GGA-PBE predicts that In2Hf2O7 (C2/m) (remark: doubtful: it includes the strain energy of another functional's geometry) has a formation energy per atom of -2.5 eV per atom.

GGA-PBEsol predicts that ordered In0.5Al0.5N (P3m1) (under uniaxial strain of -4.5% in the [0001] direction, other dimensions fixed) has an average nearest-neighbor distance of 1.922 Å, a shortest N–X distance (X in the first shell) of 1.831 Å and a first-shell N bond distance (max.) of 2.127 Å.

GGA-PBEsol predicts that V6As5P (P-62m) (at 3 GPa) has an average volume per atom of 14 Å³/atom.

revPBE gives 4H-SiC (P63mc) (+0.5% biaxial strain in the (0001) plane) a calculated E_gap of 2.3 eV. As measured, unstrained SiC (4H, P63mc) has a band gap of 3.27 eV (298 K).

PET-OMat-S (machine-learned potential) gives AgCuAl2 (Fm-3m) an average volume per atom of 15 Å³/atom.

GGA-PBEsol gives Mg3In2GeO8 (Cm) (lattice fixed to that of Cd3In2GeO8) a calculated E_gap of 1.3 eV.

MACE-MPA-0 (machine-learned potential) gives TaNiGe (P4/nmm) a stiffness matrix element C11 of 136.1 GPa, a stiffness matrix element C12 of 144.6 GPa, a stiffness matrix element C13 of 124.7 GPa, a stiffness matrix element C33 of 299.0 GPa and a stiffness matrix element C44 of -33.15 GPa.

r²SCAN predicts that a 2D sheet of HgBr2 has an a-axis lattice constant of 4.149 Å, an average nearest-neighbor distance of 2.659 Å and a z_max − z_min of the atomic positions of 3.327 Å.

PBE+D3(BJ) gives SrHgPBr (Pmm2) an a-axis lattice constant of 4.533 Å, a lattice parameter b of 5.917 Å, a unit-cell edge length c of 4.359 Å, a ρ_calc of 5.667 g/cc, an average nearest-neighbor distance of 2.763 Å and a shortest Br–X distance (X in the first shell) of 3.102 Å.

MACE-MPA-0 (machine-learned potential) predicts that In2GaP3 (Imm2) (+2.25% shear, axes [010] and [001]) (remark: without LO-TO splitting) has a highest-frequency Γ mode without LO–TO splitting of 333 cm-1.

HSE06@PBE gives CsNbF6 (R-3) (under uniaxial strain of -1.5% in the [0001] direction, other dimensions fixed) a calculated E_gap of 8.3 eV.

GGA-PBEsol predicts that beta-Si3N4 (+2.4% (0001) biaxial strain, out-of-plane dimension fixed) has a softest optical mode frequency at q = 0 (negative if unstable) of 186.4 cm-1 and a mean electronic dielectric constant ε∞ of 4.398. In the lab, unstrained Si3N4 (P63/m) shows an electronic permittivity of 4.

r2SCAN+rVV10 predicts that SnSe2 (Pa-3) has an energy relative to the 1T phase of 239.8 meV atom⁻¹.

GGA-PBE predicts that AgInSn (Cm) ((010) plane strained biaxially by -2%) has an average volume per atom of 23 Å³/atom.

revPBE+D3(BJ) predicts that ordered GaP0.8As0.2 (R3m) (under uniaxial strain of +1.6% in the [1-100] direction, other dimensions fixed) has a calculated E_gap of 1.2 eV. In experiments on unstrained GaP0.8As0.2 (alloy, F-43m), the band gap is 2.2 eV (300 K).

r²SCAN predicts that Pb2Sn8Se5Te5 (Cm) ((001) plane strained biaxially by -1.6%) has an energy difference ΔE with respect to the unstrained lattice of 2.747 meV atom⁻¹ and an avg. in-plane stress (+ = tension) of -0.896 GPa.

GGA-PBE predicts that fluorite ZrO2 has an average volume per atom of 11 Å³/atom. Experimentally, it has a volume of 11.34 Å³/atom (diffraction).

PET-OMat-S (machine-learned potential) predicts that RuPtGeSi (P21) has a softest optical mode frequency at q = 0 (negative if unstable) of 64.62 cm-1.

LDA predicts that Lu2GaAlO6 (C2/m) has a softest optical mode frequency at q = 0 (negative if unstable) of -134.5 cm-1.

r2SCAN+D3(BJ) predicts that B2NP (P3m1) (at 1.5 GPa) has an average volume per atom of 10 Å³/atom.

HSE06 predicts that LiIn5Se8 (F-43m) has a calculated E_gap of 0.6 eV.

GW (G0W0@PBE) gives ZrTi3O8 (P-4m2) (+1.5% uniaxial strain along [110]) a calculated E_gap of 3.6 eV.

GGA-PBE predicts that ZnAl2O4 spinel ((001) plane strained biaxially by +1.5%) has a ρ_calc of 4.393 g/cc, an average nearest-neighbor distance of 1.931 Å, a shortest O–X distance (X in the first shell) of 1.922 Å, a first-shell O bond distance (max.) of 1.987 Å and a strain along the (001) plane normal of -1.585 %. Experimentally, unstrained ZnAl2O4 (gahnite, Fd-3m) has a density of 4.62 g/cm³.

GGA-PBEsol gives Mg2GeSiO6 (R3) an average volume per atom of 9 Å³/atom.

GGA-PBEsol gives YGaAl2N4 (Cm) an average volume per atom of 12 Å³/atom.

rev-vdW-DF2 predicts that CrVS2Se2 (P3m1) has an average volume per atom of 18 Å³/atom.

PET-OMat-S (machine-learned potential) predicts that CrTiCN (R3m) (-2% biaxial strain in the (0001) plane) (remark: not the ground state) has an energy difference ΔE with respect to the unstrained lattice of 8.810 meV atom⁻¹ and an avg. in-plane stress (+ = tension) of -7.914 GPa.

GGA-PBEsol predicts that HfWC2 (P4/mmm) (on the lattice of HfTaC2) (remark: without LO-TO splitting) has a highest-frequency Γ mode without LO–TO splitting of 656 cm-1.

HSE06 predicts that a sheet of InGaSe2 (+0.75% biaxial strain in its plane) has a calculated smallest direct gap of 2.159 eV.

r²SCAN predicts that ordered CdS0.6Se0.4 (R3m) (remark: doubtful: it includes the strain energy of another functional's geometry) has a formation energy per atom of -0.8 eV per atom.

GGA-PBE predicts that CoFe (Cmmm) has an average volume per atom of 11 Å³/atom. As measured, CoFe (Pm-3m) has a volume of 11.66 Å³/atom (diffraction).

GGA-PBEsol predicts that ZnLi (Pm-3m) has an average volume per atom of 14 Å³/atom. As measured, ZnLi (Fd-3m) has a volume of 15.14 Å³/atom (diffraction).